| formula | symmetry | system | method | remark | result | measured |
|---|---|---|---|---|---|---|
| Sb6S2Se3Te4 | P1 | arsenic incorporated on the tellurium sublattice (As_{Te}) (site 4 of 4), 1 in 8 | r2SCAN meta-GGA | doubtful: it includes the strain energy of another functional's geometry | substitution energy 0.54 eV | - |
| Si | C2/m | (001) surface, 17.3 Å film, hydrogen-capped | HSE06@PBE | - | computed energy gap 1.35 eV | bulk Si (diamond cubic, Fd-3m): band gap = 1.12 eV (300 K, absorptance spectroscopy with Tauc analysis) |
| W2MoSi6 | C222 | neutral tungsten antisite on the molybdenum site (W_{Mo}), 36-atom cell | GGA-PBE | - | computed ε(lowest unoccupied) − ε(highest occupied) 0.025 eV | - |
| eta2-AlCu(100) slab | - | 10.9 Å film | revPBE | - | computed energy gap 0.00 eV | bulk AlCu (C2/m): band gap = 0 eV (metallic, no gap) |
| InGaMgO4 | R3m | (11-20) surface, 6.7 Å film | GGA-PBEsol | - | surface energy 1.21 J/m2 | - |
| hexagonal trisodium antimonide(0001) slab | - | 14.3 Å film | HSE06@PBE | - | computed Eg^dir 1.081 eV | bulk Na3Sb (α, P63/mmc): band gap = 1.1 eV |
| ordered W0.25Mo0.75 | R-3m | - | PET-OMat-S (machine-learned potential) | - | volume per atom 15.9 A^3/atom | - |
| alpha-cristobalite SiO2 | P41212 | (001) surface, 8.8 Å film | HSE06 hybrid DFT | - | ionization energy 9.33 eV | SiO2 (amorphous): ionisation energy = 9.4 eV |
| ordered Al0.5In0.5 | P4/mmm | - | GGA-PBE | - | volume per atom 22.0 A^3/atom | - |
| ordered MoS1.5Te0.5 | - | 2D sheet | r2SCAN meta-GGA | - | E_vac − E_CBM 4.08 eV | - |
| YLaSiGeO7 | P1 | - | GGA-PBEsol | - | GH 40.10 GPa; VRH-averaged elastic modulus E 108.0 GPa; frequency of the highest optical mode at Γ in the computed cell 912.9 cm-1; mixing energy relative to YLaSi2O7 and YLaGe2O7 in the C2 structure 5.434 meV per atom | - |
| ordered Sn0.25Si0.75 | P3m1 | - | GGA-PBEsol | - | length of lattice vector a 4.015 Å; cell parameter along the c axis 6.672 Å; volumetric mass density 3.619 g cm⁻³; mean nearest-neighbour (NN) spacing 2.418 Å; mean bond length at the Si site for 4-fold coordination 2.454 Å | - |